| crystal | space group | system | theory | remark | result | experimental value |
|---|---|---|---|---|---|---|
| VPt2S6 | #164 | vanadium-site Cr (Cr_V), 1 in every 4 substituted | rVV10 | - | substitutional energy 0.6 eV | - |
| potassium manganese chloride (KMnCl3) | #11 | (010)-oriented surface, film 7.8 angstroms in thickness | PBEsol+DMFT | not the ground state | maximum long-time d-shell magnetic moment in the paramagnetic phase 4.873 μB; instantaneous d-shell moment (maximum over sites) 4.885 μB | - |
| hexagonal zinc indium sulfide | #186 | - | DFT-HSE06 | - | calculated band gap E_g 1.0 eV | band gap = 2.5 eV (hexagonal, powder, 300 K, UV-Vis diffuse reflectance) |
| Y3Sc4N7 | #71 | N-site C (C_N) (site 3 of 4), 1 in every 14 substituted | DFT-PBEsol | doubtful: the moment doesn't fit the electron count, so bands are partly filled on this k-mesh | total spin magnetic moment of the cell 0.662 μB; max. atomic spin moment m_s 0.288 μB | - |
| WTiC2 | #25 | Ti-site Zr (Zr_Ti), 1 in every 8 substituted | DFT-r2SCAN | - | substitutional energy 0.3 eV | - |
| Au2Ag3Zn6 | - | (001) film, film thickness ~10 Å, plane indexed on the ordered lattice | DFT-HSE06 | - | WF 4.5 eV | - |
| Tl4PbTe3 | #140 | - | DFT-r2SCAN | - | a-axis lattice constant 8.959 Å; unit-cell parameter c 13.31 Å | a = 8.84, c = 13.06 Å (tetragonal) |
| UCuGa | #194 | (11-20)-oriented surface, film 9.1 angstroms in thickness | DFT-r2SCAN | - | net spin moment 1.1 μ_B/atom | - |
| TiS2I2 | - | Ti-site Hf (Hf_Ti) in a sheet, 1 in every 8 substituted | TASK | - | electron affinity χ 4.8 eV | - |
| Al8C3N4 | #166 | - | DFT (LDA) | - | density of states within about 0.4 eV of the Fermi energy 0.088 states/eV per atom | - |
| Y3GaSe2 | #71 | (010)-oriented surface, film 14.4 angstroms in thickness | DFT-HSE06 | - | WF 3.4 eV | - |
| Ca4CdCu3O8 | #139 | - | DFT-r2SCAN | - | density of states within about 0.4 eV of the Fermi energy 0.142 states/eV per atom; energy relative to the composition-weighted average of CaCuO2 and CaCdO2 in their P4/mmm forms 0.411 meV/atom | - |
| CaCd3O2S2 | #25 | - | DFT-PBEsol | - | maximum phonon frequency at Γ (simulation cell) 452.2 1/cm; orientationally averaged effective hole mass (harmonic average) 0.686 m0 | - |
| MgZnSiO4 | #26 | Mg-site Cu (Cu_Mg), 1 in every 4 substituted | DFT-HSE06 | doubtful | calculated width of the largest electronic gap close to E_F 3.606 eV | - |
| TaNb7 | #139 | - | MACE-MPA-0 (machine-learned potential) | - | volume per atom 18 Å^3/atom | - |
| A15 Mo3Ir | - | Mo-site Au (Au_Mo), 1 in every 24 substituted | PET-OMat-S (machine-learned potential) | - | substitutional energy 1.2 eV | - |
| Ti4AuC2As | #187 | (11-20)-oriented surface, film 6.2 angstroms in thickness | DFT-PBEsol | - | WF 3.8 eV | - |
| MgAs3P | #7 | - | r2SCANh | doubtful: it includes the strain energy of another functional's geometry | energy relative to the composition-weighted average of MgP4 and MgAs4 in their P21/c forms 22.05 meV/atom | - |
| Hf2NiGe2 | C2/m | (010) surface, 7.8 Å film | DFT-r2SCAN | - | WF 4.4 eV | - |
| alpha-PbBiVO5 | - | - | DD-RSH-CAM | - | calculated width of the largest electronic gap close to E_F 5.075 eV; calculated HOMO-LUMO gap 5.075 eV | - |
| Ba2CaAl2As4 | #2 | Al-site Hg (Hg_Al), 1 in every 8 substituted | vdW-DF3-opt1 | doubtful: it includes the strain energy of another functional's geometry | substitutional energy 1.1 eV | - |
| SrAu6Si | #166 | (10-10)-oriented surface, film 7.7 angstroms in thickness | DFT-r2SCAN | - | average nearest-neighbor distance ⟨d_NN⟩ 2.568 Å; film thickness (nucleus to nucleus) 6.363 Å; smallest interatomic separation 2.383 Å | - |
| Ti5Ru4Al | #123 | (101)-oriented surface, film 12.0 angstroms in thickness | DFT-HSE06 | doubtful: it includes the strain energy of another functional's geometry | surface energy 2.8 J m-2 | - |
| PuRu3C | #221 | Pu-site Hf (Hf_Pu), x_Hf = 25% | DFT-HSE06 | - | density of states within about 0.4 eV of the Fermi energy 0.290 states/eV per atom; spin polarisation near the Fermi level 10.63 %; total spin magnetic moment of the cell 12.1 μB; max. atomic spin moment m_s 4.188 μB | - |
| Sr2Au2Bi | P4/mbm | Pt substituting for Au, 1 in 12 | DFT-r2SCAN | - | a-axis lattice constant 8.171 Å; unit-cell parameter c 4.276 Å; mean dopant–nearest-neighbour distance 2.786 Å; relative variation of the volume per atom -0.421 % | - |
| Cu2ZnSnSe4 | I-42m | Rh substituting for Sn, 1 in 4 | MS-B86bl | doubtful: it includes the strain energy of another functional's geometry | substitutional energy 1.4 eV | - |
| Ni3In | P63/mmc | Zr substituting for In, 1 in 6 | HSE12 | - | density of states within about 0.4 eV of the Fermi energy 0.266 states/eV per atom; spin polarisation near the Fermi level -21.12 %; max. atomic spin moment m_s 0.924 μB | - |
| Ni2Sn2Sb | P-1 | As substituting for Sb, 1 in 6 | DFT-PBEsol | - | substitutional energy -0.1 eV | - |
| Ta3Zr3GaBi2 | #189 | - | SCAN | doubtful: the cell's symmetry or starting geometry may have kept it from a lower structure | ΔH_f -0.2 eV/atom | - |
| Ba2InO3Br | P4/nmm | (100) surface, 6.4 Å film | N12-SX | - | calculated band gap E_g 2.5 eV | - |
| USb2O6 | C2/m | sheet, 1 layer | r2SCAN+rVV10+SOC | - | ionisation energy 6.6 eV | - |
| TiTa2NbC4 | P4mm | Zr substituting for Ta (site 1 of 2), 1 in 8 | DFT-r2SCAN | - | a-axis lattice constant 3.152 Å; unit-cell parameter c 8.897 Å; ⟨d⟩ from the doped site to its 6 NNs 2.267 Å; relative variation of the volume per atom 1.043 % | - |